Crystal  Space group  System  Theory  Remark  Result  lab value
Ti2VNi3  R-3m  +2% uniaxial strain along [1-100]  PET-MAD-S 1.6 (machine-learned potential)  -  cell volume per atom 12.9 Å³ per atom  -
Bi2InZn2  No. 139  -  HSE06  without LO-TO splitting  top zone-centre optical mode 150 cm⁻¹  -
In2Mg3P4  No. 15  at p = 6 GPa  HSE06  -  cell volume per atom 20.6 Å³ per atom  -
C10H7F2N3O  No. 2  at p = 2 GPa  HSE06+D3  -  lattice parameter a 4.597 Å; unit-cell parameter b 9.501 Å; lattice constant c 10.05 Å; density ρ 1.768 g cm⁻³; mean nearest-neighbor separation 1.184 Å; shortest N–neighbor distance in the first coordination shell 1.316 Å  -
Hg4PbS3Se2  No. 44  -  HSE06  -  formation energy from the elements -0.27 eV per atom  -
CoGePtSi  No. 99  -  rSCAN  -  cell volume per atom 13.6 Å³ per atom  -
Ir7Zr  No. 225  -  GFN1-xTB (tight binding)  -  longitudinal acoustic velocity (polycrystalline average) 4.068 km s⁻¹; transverse sound velocity vt of the polycrystalline aggregate 2.284 km s⁻¹; θD^el 297.6 K  -
manganese dihydride  No. 139  at p = 5 GPa  PBEsol  not the ground state  cell volume per atom 5.5 Å³ per atom  -
tantalum disilicide  No. 63  -  PET-MAD-S 1.6 (machine-learned potential)  -  cell volume per atom 14.7 Å³ per atom  TaSi2 (P6422): volume = 14.47 Å³/atom (diffraction)
FeP4Ru  No. 10  -  r2SCAN+rVV10  -  calculated Eg 0.47 eV  -
Ni6ZnIn  P-6m2  no spin  r2SCAN  -  lattice parameter a 5.164 Å; lattice constant c 4.116 Å; density ρ 9.298 g cm⁻³; mean nearest-neighbor separation 2.493 Å  -
AsGa3In3NP4  No. 1  +0.75% biaxial strain parallel to (010)  PET-OMAD-S+D3(BJ) (machine-learned potential)  -  cell volume per atom 20.8 Å³ per atom  -
CoRh4Si2  No. 166  -  r2SCAN  -  magnetization M 0.34 Bohr magnetons per atom  -
CrBi3Se6S2  C2/m  on the lattice of CrSb3Se6S2  rev-vdW-DF2  -  N(E) within ~0.4 eV of EF 0.585 states/eV per atom; electron spin polarization in an energy window around EF 12.56 %; maximum local spin moment 2.190 μB  -
F6HfInNa  No. 149  +1% biaxial strain parallel to (10-10)  HSE06  -  cell volume per atom 19.4 Å³ per atom  -
LaTe2Tl  No. 166  -  PBEsol  -  single-crystal elastic constant C13 25.31 GPa; single-crystal elastic constant C33 49.17 GPa; single-crystal elastic constant C44 27.49 GPa; Voigt-Reuss-Hill Poisson ratio ν_VRH 0.267; longitudinal acoustic velocity (polycrystalline average) 2.861 km s⁻¹; transverse sound velocity vt of the polycrystalline aggregate 1.612 km s⁻¹  -
AsB4P3  No. 156  +3.6% shear deformation between [11-20] and [1-100]  PBEsol  -  static εr 9.6  -
Cl4CsK2Tl  No. 10  +1.5% biaxial strain parallel to (010)  SCAN  -  directional harmonic mean hole mass ⟨1/mh*⟩⁻¹ 1.867 m_e; median energy of optical transitions 9.406 eV; strain energy 1.197 meV per atom; direction-averaged in-plane stress σip (positive for tension) 0.444 GPa  -
CuGe  No. 198  -  HSE06  -  calculated Eg 0.00 eV  -
AuGa2LaRu  No. 129  -  HSEsol  -  N(E) within ~0.2 eV of EF 0.559 states/eV per atom  -
LuScSi  No. 139  -  PBEsol  -  N(E) within ~0.2 eV of EF 1.209 states/eV per atom  -
carbon diselenide  No. 136  -  LDA+SOC  -  calculated direct gap Eg,dir 2.321 eV  -
HfTaCN  P3m1  on the lattice of HfMoCN  OFR2  -  N(E) within ~0.2 eV of EF 0.424 states/eV per atom  -
antimony  No. 65  -  r2SCAN  -  cell volume per atom 29.4 Å³ per atom  Sb (R-3m): volume = 30.21 Å³/atom (299 K, diffraction)